{"formula": "Ga2CaSi2O8", "sg": "P-1, no. 2", "xc": "r²SCAN+rVV10", "compression modulus [GPa]": 82}
{"formula": "Sn2MgO3", "sg": "Cmcm, no. 63", "xc": "r²SCAN+rVV10", "compression modulus [GPa]": 41}
{"formula": "ZnCo2Si", "sg": "Fm-3m, no. 225", "xc": "r2SCAN", "compression modulus [GPa]": 214}
{"formula": "InNb4Ti", "sg": "Cmmm, no. 65", "xc": "r2SCAN", "compression modulus [GPa]": 146}
{"formula": "In8Pd6Li", "sg": "R-3, no. 148", "xc": "r2SCAN", "compression modulus [GPa]": 98}
{"formula": "Pt7Ba3B2", "sg": "R-3m, no. 166", "xc": "r2SCAN", "compression modulus [GPa]": 123}
{"formula": "V2Mg3O8", "sg": "Cmce, no. 64", "xc": "r2SCAN", "compression modulus [GPa]": 121}
{"formula": "InSiTe", "sg": "R-3m, no. 166", "xc": "r²SCAN+rVV10", "compression modulus [GPa]": 31}
{"formula": "KSnO2", "sg": "P21/c", "xc": "r²SCAN+rVV10", "compression modulus [GPa]": 27}
{"formula": "YCrO4", "sg": "I41/amd", "xc": "r²SCAN+U", "compression modulus [GPa]": 138, "lab value": "bulk modulus 136 GPa (zircon, powder, 300 K, high-pressure XRD)"}
{"formula": "RuBiTe", "sg": "P21/c, no. 14", "xc": "r²SCAN+rVV10", "compression modulus [GPa]": 112}
{"formula": "calcite-type FeBO3", "xc": "r²SCAN+U", "compression modulus [GPa]": 196, "lab value": "bulk modulus 188 GPa (synchrotron powder XRD in a diamond anvil cell at room temperature)"}
{"formula": "Al2Nb3N", "sg": "P4132, no. 213", "xc": "r2SCAN", "compression modulus [GPa]": 208}
{"formula": "Hf4LiTe8", "sg": "C2/m, no. 12", "xc": "r2SCAN", "compression modulus [GPa]": 26}
{"formula": "GaY4Ge3", "sg": "Pmm2, no. 25", "xc": "r2SCAN", "compression modulus [GPa]": 83}
{"formula": "In4HfC4", "sg": "P-3m1, no. 164", "xc": "r2SCAN", "compression modulus [GPa]": 123}
{"formula": "B11 ZrAg", "sg": "P4/nmm", "xc": "r2SCAN", "compression modulus [GPa]": 115}
{"formula": "Zn5Se4S", "sg": "R3m, no. 160", "xc": "r2SCAN", "compression modulus [GPa]": 67}
{"formula": "TlPd6Mn", "sg": "I4mm, no. 107", "xc": "r2SCAN", "compression modulus [GPa]": 155}
{"formula": "Ga4BaO7", "sg": "C2/c, no. 15", "xc": "r2SCAN", "compression modulus [GPa]": 96}
{"formula": "TiHfN2", "sg": "R-3m, no. 166", "xc": "r2SCAN", "compression modulus [GPa]": 274}
{"formula": "IrMn2", "sg": "Cmmm, no. 65", "xc": "r2SCAN", "compression modulus [GPa]": 166}
{"formula": "Mg4CdTe5", "sg": "P3m1", "xc": "r²SCAN+rVV10", "compression modulus [GPa]": 39}
{"formula": "AlGa3P4", "sg": "I-42m, no. 121", "xc": "r²SCAN+rVV10", "compression modulus [GPa]": 91}
{"formula": "PbCaLi", "sg": "P-6m2, no. 187", "xc": "r2SCAN", "compression modulus [GPa]": 33}
{"formula": "Sb2As3Se9", "sg": "P21/c", "xc": "r²SCAN+rVV10", "compression modulus [GPa]": 19}
{"formula": "ScGe2", "sg": "Cmcm", "xc": "r2SCAN", "compression modulus [GPa]": 86}
{"formula": "CuGa5Te8", "sg": "P-42m", "xc": "r2SCAN", "compression modulus [GPa]": 36}
{"formula": "Al2Cu2Se3S", "sg": "C2, no. 5", "xc": "r²SCAN+rVV10", "compression modulus [GPa]": 79}
{"formula": "Ir3NiO6", "sg": "P2/m, no. 10", "xc": "r2SCAN", "compression modulus [GPa]": 235}
{"formula": "Au3LaSi2", "sg": "C2/m, no. 12", "xc": "r2SCAN", "compression modulus [GPa]": 97}
{"formula": "KPdP", "sg": "P213", "xc": "r2SCAN", "compression modulus [GPa]": 60}